Simulation summary

Sc4Se3S (space group Pm-3m) by LDA => volume 18.5 Å3/atom
AuInSb (space group P4/nmm) by PBEsol => volume 24.5 Å3/atom
h-boron nitride, under 8 GPa pressure by rev-vdW-DF2 => volume 7.8 Å3/atom; vs experiment: BN (P63/mmc) at ambient pressure: volume 9.04 Å³/atom (diffraction)
Ta2Pt2In (space group I4/mmm, tetragonal) by r2SCAN => volume 17.8 Å3/atom